Computed values

1. Cs2Te (Fm-3m): PET-OMAD-S+D3(BJ) (machine-learned potential) ΔE (vs. P63/mmc phase) 44.15 meV per atom
2. trigonal S1 Se1 W1 (P3̄m1, #164): optB88-vdW wavenumber of the lowest-lying optical phonon at the Brillouin zone centre (negative if imaginary) 22.65 1/cm
3. tetragonal Sb1 Se3 (P4/mmm, #123): r2SCAN meta-GGA mean atomic volume 24.3 Å3/atom
4. trigonal ordered In₀.₅Al₀.₅As (P3m1, #156): GGA-PBE second-order elastic constant C33 119.8 GPa, second-order elastic constant C44 25.38 GPa, ν (Hill average) 0.271, Vickers hardness HV from an empirical formula 4.640 GPa, polycrystalline longitudinal elastic wave velocity vl 4.618 km s⁻¹, polycrystalline transverse sound velocity 2.589 km s⁻¹
5. Sn3Si4Ge7 (R3m), R3m order with 29% unlike pairs: r²SCAN+rVV10 calculated energy band gap 0.00 eV
6. rhombohedral Na2 Nb1 O6 Ta1 (R3, #146), +2% biaxial strain in (0001), no Poisson relaxation: AM05 calculated min. direct gap 2.673 eV
7. orthorhombic Pd1 Te2 (Pbca, #61): rVV10 (remark: doubtful: differences from other cells or methods may come from unequal k-meshes, smearings or other settings) bulk elastic modulus 71 GPa [experimental value: Pd1 Te2 (trigonal layered CdI2-type, P-3m1): bulk modulus 62.9 GPa (powder, 300 K, high-pressure XRD)]
8. jacutingaite (Pt₂HgSe₃): GGA-PBE mean atomic volume 22.1 Å3/atom [experimental value: Pt2HgSe3 (C2/m): volume 23.82 Å³/atom (diffraction)]
9. rhombohedral N2 Sn1 Zn1 (R3m, #160): SevenNet-l3i5 (machine-learned potential) wavenumber of the lowest-lying optical phonon at the Brillouin zone centre (negative if imaginary) 89.88 1/cm
10. t-HfO₂: PET-OMat-S+D3(BJ) (machine-learned potential) bulk elastic modulus 187 GPa [experimental value: HfO2 (PbCl2 type, Pnma): bulk modulus 340 GPa]
11. zinc-blende GaBi (F4̄3m, #216): SevenNet-0 (machine-learned potential) bulk elastic modulus 29 GPa
12. trigonal ordered In₀.₅Sc₀.₅N (P3m1, #156): DFT-LDA (remark: doubtful) directionally averaged hole effective mass (harmonic mean) 0.647 m₀
13. TiWS3Se (P3m1): PBE+D3(BJ) mean atomic volume 18.4 Å3/atom
14. rhombohedral Fe3 Ge1 Sn1 (R3m, #160), ε_biax = -1.5% in the (0001) plane: MACE-MPA-0 (machine-learned potential) mean atomic volume 14.7 Å3/atom
15. Fe2PtPdNi8 (P2/m): GGA-PBEsol DOS near EF (about ±0.4 eV) 1.098 states/eV per atom, DOS spin polarization near EF -56.41 %, largest local magnetic moment (spin contribution) 2.960 μB
16. Mg2GeO2Se2 (Cm), -4.5% uniaxial strain along [010]: GGA-PBEsol a 10.90 Å, b 8.795 Å, lattice parameter c 5.620 Å, crystal density 3.838 g/cm3, average distance from each atom to its closest neighbor 1.998 Å, shortest Mg–X distance (X in the first shell) 1.885 Å
17. cubic Ag1 Mn1 Si1 (F4̄3m, #216): GGA-PBEsol calculated energy band gap 0.00 eV
18. orthorhombic Co5 Cu1 Ru1 Ta1 (Pmm2, #25): GGA-PBEsol mean atomic volume 11.7 Å3/atom
19. trigonal Co1 Ni1 Ru1 Si6 (P3m1, #156), ε_biax = -0.75% in the (0001) plane: MACE-MPA-0 (machine-learned potential) mean atomic volume 13.7 Å3/atom
20. trigonal Hf2 N3 Ti1 (P3̄m1, #164), -4.5% biaxial strain in (0001), no Poisson relaxation: GGA-PBEsol average distance from each atom to its closest neighbor 2.124 Å, shortest Hf–X distance (X in the first shell) 2.163 Å, longest Hf–neighbour distance in the first coordination sphere 2.175 Å
21. monoclinic S3 Sb2 (C2/m, #12), ε_biax = +3% in the (001) plane: MACE-MPA-0+D3(BJ) (machine-learned potential) strain energy per atom 6.470 meV per atom, average in-plane stress (tensile positive) 1.332 GPa
22. Co3Fe (C2/m): DFT-LDA DOS near EF (about ±0.2 eV) 1.038 states/eV per atom, ⟨vF⟩ 2.811 10⁵ m/s, DOS spin polarization near EF -56.01 %, largest local magnetic moment (spin contribution) 2.545 μB
23. orthorhombic Mo1 N8 Nb7 (Pmmm, #47): GGA-PBEsol mean atomic volume 10.4 Å3/atom
24. Cd2SeTe (Pmmn): rev-vdW-DF2 DOS near EF (about ±0.2 eV) 0.354 states/eV per atom
25. orthorhombic Ag3 Au3 Sn2 (Pmm2, #25), -0.8% axial strain in the [010] direction: GGA-PBEsol (remark: doubtful) DOS near EF (about ±0.2 eV) 0.314 states/eV per atom
26. orthorhombic Bi2 Y1 (Cmce, #64): SevenNet-0 (machine-learned potential) mean atomic volume 30.7 Å3/atom
27. antiperovskite Cr3GaN (Pm-3m), +1% biaxial strain in the (001) plane: PET-OMat-S (machine-learned potential) mean atomic volume 11.4 Å3/atom
28. orthorhombic Co4 Cu1 Ni3 (Pmmm, #47), under 2 GPa pressure: DFT-LDA mean atomic volume 10.1 Å3/atom
29. Ge3N4 (P31c): PBE+D3 (remark: doubtful) directionally averaged hole effective mass (harmonic mean) 1.381 m₀
30. orthorhombic ordered WGe₀.₂Si₁.₈ (Fmm2, #42), ε_biax = -3% in the (001) plane: MACE-MPA-0 (machine-learned potential) mean atomic volume 13.0 Å3/atom
31. monoclinic Mo1 S2 Se2 W1 (Cm, #8), ε_biax = -1% in the (100) plane: PBE+rVV10L calculated min. direct gap 1.037 eV [experimental value: Mo1 S2 Se2 W1 (alloy, P63/mmc): optical gap 1.74 eV (nanostructure, UV-Vis absorbance)]
32. Mo2 Re1 Te8 W1, freestanding sheet: optB86b-vdW DOS near EF (about ±0.2 eV) 0.322 states/eV per atom, DOS spin polarization near EF 7.42 %, largest local magnetic moment (spin contribution) 0.301 μB